Ag3NO3Se (space group R3c) by PBEsol+D3(BJ) (remark: doubtful: it includes the strain energy of another functional's geometry) => E_f 0.02 eV per atom
W4CoAl3 (space group Cm) by DFT-HSE06 => density of electronic states g(E) within roughly 0.2 eV on either side of the Fermi level 0.328 states/eV per atom, spin polarization near the Fermi level -0.13 %, maximum atom-resolved spin moment 1.998 μ_B
iron disilicide (space group Fm-3m), +1.5% biaxial strain parallel to (111), zero out-of-plane strain by MS2 => density of electronic states g(E) within roughly 0.2 eV on either side of the Fermi level 0.913 states/eV per atom, average band velocity magnitude at EF 4.007 10⁵ m/s
molybdite (molybdic oxide), +2.4% biaxial strain parallel to (010) by r2SCAN+rVV10 => V/N 12.8 Å^3/atom; vs measured: unstrained MoO3 (Pnma): volume 12.69 Å³/atom (diffraction)
Ni3Ti-type TiPt3, +2% biaxial strain parallel to (0001), zero out-of-plane strain by r2SCAN-L (remark: doubtful: the average over energy may be far from the value at the Fermi level itself, and can even change the other way) => density of electronic states g(E) within roughly 0.4 eV on either side of the Fermi level 0.608 states/eV per atom
Zr4SnSe6Te4 (space group P3m1) by r2SCAN+rVV10 => density of electronic states g(E) within roughly 0.4 eV on either side of the Fermi level 0.189 states/eV per atom
Hf4N3 (space group C2/m), -3% biaxial strain parallel to (001) by DFT (LDA) => density of electronic states g(E) within roughly 0.2 eV on either side of the Fermi level 0.334 states/eV per atom
magnesium boron nitride (space group P4/mmm) by SevenNet-l3i5 (machine-learned potential) => K0 110 GPa
ScAgSi2 (space group P4/nmm) by DFT-r2SCAN => V/N 16.9 Å^3/atom
Pb2Hg4SSe5 (space group P3m1) by DFT-HSE06 => calculated Eg 0.53 eV
CaZn3Se3Te (space group R3m) by DFT-PBEsol => electron effective mass 0.12 m0
Fe9Pt (space group P-6m2), on the lattice of Ru9Pt by DFT (LDA) => density of electronic states g(E) within roughly 0.2 eV on either side of the Fermi level 1.473 states/eV per atom, spin polarization near the Fermi level -73.97 %, maximum atom-resolved spin moment 2.675 μ_B
Zr4Hg (space group C2/m) by DFT-PBEsol => E_f -0.12 eV per atom
ordered PbTe0.5S0.5 (space group P4/mmm) by DFT-PBEsol => V/N 29.9 Å^3/atom
Li2Ti7Nb6O30 (space group P3), -4.5% uniaxial strain along [1-100], other dimensions held by DFT-PBEsol (remark: doubtful) => electron effective mass 2.36 m0
nido-pentaborane (space group I4mm) by HSE06+D3(BJ) => strong-absorption edge at α = 10 × 10⁴ cm⁻¹ 7.226 eV, reflectance at 589 nm 6.600 %, refractive index at 589 nm 1.691, k at 589 nm 0.000, refractive index at 193 nm 2.036, k at 193 nm 0.000
ordered In0.25Ga0.5Al0.25Sb (space group P-42m) by DFT-PBEsol (remark: doubtful: differences from other cells or methods may come from unequal k-meshes, smearings or other settings) => elastic constant C44 32.64 GPa
ordered Ba0.5Ca0.5RuO3 (space group Pmn21), at 7.5 gigapascals by MACE-MPA-0 (machine-learned potential) => V/N 12.2 Å^3/atom
GaB2Sb3 (space group Imm2) by PBEsol+D3(BJ) (remark: doubtful: it includes the strain energy of another functional's geometry) => E_f 0.30 eV per atom
SrPb5Te6 (space group C2/m) by DFT-r2SCAN => electron effective mass 0.18 m0
A-gadolinium(III) oxide, +0.5% biaxial strain parallel to (10-10) by DFT-HSE06 => maximum atom-resolved spin moment 6.844 μ_B
Y2CoPd3 (space group R-3m) by DFT-PBEsol => elastic constant C13 88.61 GPa, elastic constant C33 231.7 GPa, elastic constant C44 40.09 GPa, maximum atom-resolved spin moment 0.881 μ_B, Poisson's ratio (Voigt–Reuss–Hill average) 0.332, longitudinal sound speed in the polycrystalline material 4.738 km s⁻¹
Pu4As3P (space group Pm-3m) by LDA (VWN) => total magnetic moment per atom 2.48 μ_B/atom
MnAu4Mg3 (space group I4/mmm) by DFT-PBEsol => density 11.34 g/cm3, average distance from each atom to its closest neighbor 2.775 Å, a-axis length 4.558 Å, lattice parameter c 12.90 Å, average distance from the Mg site to the atoms in its nearest-neighbour shell 2.942 Å
Ag2CuS2 (space group P21/c) by vdW-DF => E_f -0.14 eV per atom
C7H4BrNO (space group P21) by DFT (LDA) (remark: doubtful) => mh* (harmonic average over directions) 9.089 m0
FeRhPt4 (space group Amm2) by DFT-r2SCAN => reflectance at 589 nm 68.71 %, refractive index at 589 nm 2.817, k at 589 nm 4.631, refractive index at 193 nm 1.148, k at 193 nm 1.695
La2PdHgSb2O2 (space group P-4m2) by DFT-r2SCAN => V/N 22.2 Å^3/atom
MgPb3TeS2Se (space group P1), at 0.5 gigapascals by DFT-PBEsol => electron effective mass 0.22 m0
C4H4GaI3N2 (space group P-1), at 6 gigapascals by rVV10 => calculated Eg (direct) 1.849 eV
Ta4VMn5 (space group P4/mmm), +2% biaxial strain parallel to (001) by PET-OMat-S (machine-learned potential) => V/N 14.3 Å^3/atom
Rb2CuAgHfTe4 (space group C222), at 4 gigapascals by DFT-HSE06 => calculated Eg 1.75 eV